Calculated properties

Crystal, Symmetry, Case, Functional, Remark, Result, expt.
ScAgSn, F-43m, -, LDA, -, electronic density of states near the Fermi level (within about 0.2 eV) 0.145 states/eV per atom, -
α′-Ag3In, Pm-3m, at 7.5 GPa, LDA, doubtful, electronic density of states near the Fermi level (within about 0.2 eV) 0.267 states/eV per atom, -
WTaCSi, P3m1, -, PBE, -, electronic density of states near the Fermi level (within about 0.2 eV) 0.616 states/eV per atom; mean carrier speed at the Fermi energy 3.212 10⁵ m/s, -
NbPd2, Immm, -, PBEsol, -, electronic density of states near the Fermi level (within about 0.2 eV) 0.610 states/eV per atom; mean carrier speed at the Fermi energy 5.613 10⁵ m/s; modulus of rigidity (Hill average) 88.43 GPa; E_VRH 234.3 GPa; Hill-averaged Poisson ratio 0.325; longitudinal sound velocity v_l (polycrystalline) 5.538 km/s, -
Nb2MoN3, P-6m2, -, PBEsol, -, electronic density of states near the Fermi level (within about 0.2 eV) 0.374 states/eV per atom; polarization-averaged intraband plasma energy 3.990 eV; ω_p (basal plane) 4.347 eV; intraband plasma frequency ω_p (E ∥ c) 3.156 eV; directionally averaged resistivity–mean free path product 12.30 10⁻¹⁶ Ω m²; product of resistivity and electron mean free path in the ab plane 10.90 10⁻¹⁶ Ω m², -
alpha-Sn, -, at 2 GPa, LDA+SOC, -, electronic density of states near the Fermi level (within about 0.2 eV) 0.068 states/eV per atom, -
rock-salt ScAs, Fm-3m, +1.2% biaxial strain in the (001) plane, PBEsol, -, electronic density of states near the Fermi level (within about 0.2 eV) 0.138 states/eV per atom; polarization-averaged intraband plasma energy 3.026 eV; ω_p (basal plane) 2.995 eV; intraband plasma frequency ω_p (E ∥ c) 3.086 eV; directionally averaged resistivity–mean free path product 39.34 10⁻¹⁶ Ω m²; product of resistivity and electron mean free path in the ab plane 39.99 10⁻¹⁶ Ω m², -
fcc Ca, -, -, LDA, -, electronic density of states near the Fermi level (within about 0.2 eV) 1.217 states/eV per atom; mean carrier speed at the Fermi energy 3.099 10⁵ m/s, -
TaHf2C3, P-3m1, on the lattice of TaNb2C3, PBEsol, -, electronic density of states near the Fermi level (within about 0.2 eV) 0.226 states/eV per atom; polarization-averaged intraband plasma energy 5.425 eV; ω_p (basal plane) 5.343 eV; intraband plasma frequency ω_p (E ∥ c) 5.587 eV; directionally averaged resistivity–mean free path product 12.36 10⁻¹⁶ Ω m²; product of resistivity and electron mean free path in the ab plane 12.78 10⁻¹⁶ Ω m², -
rock-salt TaC, Fm-3m, at 6 GPa, PBEsol, -, electronic density of states near the Fermi level (within about 0.2 eV) 0.302 states/eV per atom; mean carrier speed at the Fermi energy 9.959 10⁵ m/s; modulus of rigidity (Hill average) 238.9 GPa; E_VRH 590.4 GPa; elastic stiffness constant C11 831.1 GPa; elastic stiffness constant C12 142.9 GPa, "TaC (B1, Fm-3m) at ambient pressure: C11 = 550 GPa (single crystal, neutron data), C12 = 150 GPa (single crystal, neutron data); TaC (Fm-3m) at ambient pressure: shear modulus = 216 GPa (room-temperature experiment of Brown et al. 1966), Young's modulus = 560 GPa"
Ag, Fm-3m, "+1.5% biaxial strain in the (001) plane, other dimensions held", SCC-DFTB (tight binding), -, electronic density of states near the Fermi level (within about 0.2 eV) 0.346 states/eV per atom; mean carrier speed at the Fermi energy 11.50 10⁵ m/s; E_strain 5.286 meV per atom; mean in-plane stress σ_∥ (positive = tensile) 2.905 GPa, -
L12 Pt3Sn, Pm-3m, "+2% biaxial strain in the (001) plane, other dimensions held", PBEsol, -, electronic density of states near the Fermi level (within about 0.2 eV) 0.297 states/eV per atom; mean carrier speed at the Fermi energy 3.084 10⁵ m/s; polarization-averaged intraband plasma energy 2.209 eV; ω_p (basal plane) 2.114 eV; intraband plasma frequency ω_p (E ∥ c) 2.388 eV; directionally averaged resistivity–mean free path product 33.93 10⁻¹⁶ Ω m², -
AgNi2Sn, Fm-3m, -, WC, -, electronic density of states near the Fermi level (within about 0.2 eV) 0.549 states/eV per atom; mean carrier speed at the Fermi energy 6.331 10⁵ m/s, -
B19 WIr, Pmma, +1.5% biaxial strain in the (001) plane, PBE, -, electronic density of states near the Fermi level (within about 0.2 eV) 0.629 states/eV per atom; mean carrier speed at the Fermi energy 5.658 10⁵ m/s; E_strain 14.38 meV per atom; mean in-plane stress σ_∥ (positive = tensile) 10.05 GPa, -
RhAgCu2, P4/mmm, -, r2SCAN, -, electronic density of states near the Fermi level (within about 0.2 eV) 0.585 states/eV per atom; mean carrier speed at the Fermi energy 4.771 10⁵ m/s; modulus of rigidity (Hill average) 44.69 GPa; E_VRH 123.2 GPa; elastic stiffness constant C11 284.2 GPa; elastic stiffness constant C12 61.82 GPa, -
TaWGe4, P4/mmm, on the lattice of TaWSi4, PBE, -, electronic density of states near the Fermi level (within about 0.2 eV) 0.229 states/eV per atom, -
fcc Cu, -, at 4.5 GPa, revPBE, -, electronic density of states near the Fermi level (within about 0.2 eV) 0.283 states/eV per atom; mean carrier speed at the Fermi energy 11.40 10⁵ m/s, -
HfTaCN, P4/mmm, -, SCAN, -, electronic density of states near the Fermi level (within about 0.2 eV) 0.305 states/eV per atom; mean carrier speed at the Fermi energy 9.378 10⁵ m/s, -
B2 YAu, Pm-3m, -, AM05, -, electronic density of states near the Fermi level (within about 0.2 eV) 0.598 states/eV per atom; mean carrier speed at the Fermi energy 6.167 10⁵ m/s, -
Zr2NbCN2, I4mm, -, PBEsol, -, electronic density of states near the Fermi level (within about 0.2 eV) 0.310 states/eV per atom; modulus of rigidity (Hill average) 168.7 GPa; E_VRH 420.0 GPa; elastic stiffness constant C11 489.5 GPa; elastic stiffness constant C12 226.2 GPa; elastic stiffness constant C13 111.6 GPa, -
YPd2Pb, Fm-3m, on the lattice of YPd2Sn, PBEsol, -, electronic density of states near the Fermi level (within about 0.2 eV) 0.492 states/eV per atom; mean carrier speed at the Fermi energy 5.477 10⁵ m/s, -
NbGa3, I4/mmm, +0.75% biaxial strain in the (001) plane, r2SCAN, -, electronic density of states near the Fermi level (within about 0.2 eV) 0.139 states/eV per atom; polarization-averaged intraband plasma energy 2.107 eV; ω_p (basal plane) 2.078 eV; intraband plasma frequency ω_p (E ∥ c) 2.165 eV; directionally averaged resistivity–mean free path product 52.73 10⁻¹⁶ Ω m²; product of resistivity and electron mean free path in the ab plane 58.52 10⁻¹⁶ Ω m², -
LiIrIn2, Fm-3m, -, PBEsol, -, electronic density of states near the Fermi level (within about 0.2 eV) 0.363 states/eV per atom; mean carrier speed at the Fermi energy 9.015 10⁵ m/s; modulus of rigidity (Hill average) 43.71 GPa; E_VRH 116.8 GPa; elastic stiffness constant C11 143.2 GPa; elastic stiffness constant C12 106.4 GPa, -
Mo3Ir, Pm-3n, -, LDA, doubtful, electronic density of states near the Fermi level (within about 0.2 eV) 1.078 states/eV per atom, -
B2 PdCu, Pm-3m, -, PBEsol, doubtful, electronic density of states near the Fermi level (within about 0.2 eV) 0.650 states/eV per atom, -
fluorite-type AuIn2, -, -, PBEsol+D3(BJ), -, electronic density of states near the Fermi level (within about 0.2 eV) 0.346 states/eV per atom; mean carrier speed at the Fermi energy 11.45 10⁵ m/s, -
W, Im-3m, -, LDA, -, electronic density of states near the Fermi level (within about 0.2 eV) 0.462 states/eV per atom; mean carrier speed at the Fermi energy 8.559 10⁵ m/s; modulus of rigidity (Hill average) 157.4 GPa; E_VRH 409.2 GPa; elastic stiffness constant C11 568.1 GPa; elastic stiffness constant C12 227.1 GPa, "shear modulus = 160.6 GPa (293 K), Young's modulus = 405 GPa (298 K, fibre), C11 = 515 GPa (single crystal), C12 = 198 GPa (bcc, single crystal, 298 K)"
CaCu5-type YCu5, P6/mmm, -, r2SCAN, -, electronic density of states near the Fermi level (within about 0.2 eV) 0.489 states/eV per atom, -
NaCl-type YAs, -, -1.5% biaxial strain in the (001) plane, PBE, -, electronic density of states near the Fermi level (within about 0.2 eV) 0.112 states/eV per atom; E_strain 7.260 meV per atom; mean in-plane stress σ_∥ (positive = tensile) -3.243 GPa, -
TiHfCN, P4/mmm, -, PBE+SOC, -, electronic density of states near the Fermi level (within about 0.2 eV) 0.286 states/eV per atom; mean carrier speed at the Fermi energy 6.811 10⁵ m/s, -
PtAlCu2, I-4m2, -, revPBE, -, electronic density of states near the Fermi level (within about 0.2 eV) 0.329 states/eV per atom; mean carrier speed at the Fermi energy 7.921 10⁵ m/s, -
fcc Pt, -, at 10 GPa, LDA, -, electronic density of states near the Fermi level (within about 0.2 eV) 1.658 states/eV per atom; mean carrier speed at the Fermi energy 4.612 10⁵ m/s, -